First-principles data

Compound	Space group	System	Theory	Remark	Result	measured
L10 MnGa	P4/mmm	-	PBE	-	intraband plasma frequency ωp (E ∥ c) 6.298 eV; mean ρ0 × λ over crystal directions 10.18 10⁻¹⁶ Ω m²; product of resistivity and electron mean free path in the ab plane 11.36 10⁻¹⁶ Ω m²; out-of-plane (c-axis) ρλ product 8.433 10⁻¹⁶ Ω m²	-
In4Ga4P5As3	Cm	-	SevenNet-l3i5 (machine-learned potential)	-	arithmetic mean of the Voigt and Reuss shear moduli 34.88 GPa; E_VRH 87.42 GPa; Hill-averaged Poisson ratio 0.253; empirical Vickers hardness estimate 5.267 GPa; polycrystalline longitudinal elastic wave velocity vl 4.736 km s⁻¹; transverse elastic wave velocity in the polycrystal 2.723 km s⁻¹	-
Ti₂CS₂	I4/mmm	-	LDA	doubtful	average DOS within approximately ±0.2 eV of the Fermi level 0.276 states/eV per atom	-
ordered NaBr₀.₇₅Cl₀.₂₅	Pm3̄m	ε_biax = -1% in the (001) plane	SCAN	-	me* 0.34 m0	-
Pb₄SnSe₅	I4/mmm	uniaxially strained by +1.6% along [001]	PBE	-	energy relative to the unstrained structure 2.480 meV atom⁻¹; applied uniaxial stress (σ > 0 for tension) 1.643 GPa	-
VNb₂TaO₈	P2/m	-	LDA	-	average DOS within approximately ±0.4 eV of the Fermi level 0.511 states/eV per atom; degree of spin polarisation around EF 28.20 %; maximum spin magnetic moment on a single atom 1.665 μB	-
AlInGa₆Sb₈	F4̄3m	-	PBE	-	average volume per atom 30.8 Å³/atom	-
Al4PAs2Sb	Pmm2	-	PET-OMat-S (machine-learned potential)	without LO-TO splitting	maximum zone-center phonon frequency (no LO-TO splitting) 406 cm-1	-
Be₃HgO₄	I4̄2m	-	r2SCAN+rVV10	doubtful	direction-averaged hole mass mh (harmonic mean) 1.852 m0	-
zinc-blende GaN	F-43m	-1.5% uniaxial strain along [111]	r2SCAN+D3(BJ)	-	average volume per atom 11.5 Å³/atom	unstrained GaN (P63mc): volume = 11.52 Å³/atom (diffraction)
PbSi₄CGe₄	R3m	-	MACE-MPA-0 (machine-learned potential)	without LO-TO splitting	maximum zone-center phonon frequency (no LO-TO splitting) 426 cm-1	-
ZrTaSi₂	Cmmm	-	PET-MAD-S 1.6 (machine-learned potential)	without LO-TO splitting	maximum zone-center phonon frequency (no LO-TO splitting) 359 cm-1	-
WRu	P4/mmm	-	RPBE	-	average volume per atom 15.3 Å³/atom	-
HfSiC₂	P4̄m2	-	SevenNet-l3i5 (machine-learned potential)	doubtful: it relaxed to a cell whose proportions differ from the given one's by over 8%	wavenumber of the lowest-lying optical phonon at the Brillouin zone centre (negative if imaginary) 208.5 cm-1	-
HfWSe₂Te₂	-	2D slab	PBE	-	average DOS within approximately ±0.2 eV of the Fermi level 0.566 states/eV per atom	-
V₂Si₃C₅	P3m1	-	revTPSS	doubtful: it includes the strain energy of another functional's geometry	E_f -0.04 eV per atom	-
titanium orthosilicate	Cmmm	-	HSE06	-	computed Eg 2.56 eV	-
Sb₂Ga₂PAs₃	Cm	-	PBE+D3	doubtful	average DOS within approximately ±0.2 eV of the Fermi level 0.095 states/eV per atom	-
GeSiCSn	Pmm2	20 GPa	RPBE	-	average volume per atom 16.1 Å³/atom	-
NiTaO4	Cmmm	-	PBE	-	incompressibility 138 GPa	-
CuPt-ordered In₀.₅Ga₀.₅P	R3m	-	PBEsol	-	average volume per atom 22.7 Å³/atom	-
trigonal K₃NaCr₂O₈	-	1.5 GPa	r2SCAN	-	average volume per atom 15.1 Å³/atom	K3NaCr2O8 (P-3m1) at ambient pressure: volume = 15.96 Å³/atom (diffraction)
ordered In₀.₅Ga₁.₅O₃	Cm	-	vdW-DF2	-	average volume per atom 12.7 Å³/atom	-
GaAlAs2	P3m1	-2% biaxial strain in the (0001) plane	GFN1-xTB (tight binding)	-	average volume per atom 22.1 Å³/atom	-
CdZnTe2	R3m	+2.25% shear strain between [1-100] and [11-20]	PBEsol	-	me* 0.07 m0	-
ordered Ge₀.₇Si₀.₃	R3m	1 GPa	PBE	-	average volume per atom 22.3 Å³/atom	-
La₃Pt₃As₄	I4̄3d	-	HSE03	-	computed Eg 0.00 eV	-
PtCo₇Ge₇Si	Cm	-	MACE-MPA-0 (machine-learned potential)	-	average volume per atom 13.5 Å³/atom	-
cubic perovskite lead metastannate	-	Pmmm initial structure	HSE06	-	computed Eg 2.69 eV	PbSnO3 (Fd-3m): band gap = 2.8 eV (powder, UV-vis diffuse reflectance)
HfZrSi₂O₈	I4̄m2	-	PBE	-	E_f -3.13 eV per atom	-
alpha-caesium lead bromide	-	uniaxially strained by +3% along [110]	GW (G₀W₀@PBE)	-	computed Eg 2.31 eV	-
InGaAlAs₃	P6₃mc	-	r2SCAN	-	incompressibility 67 GPa	-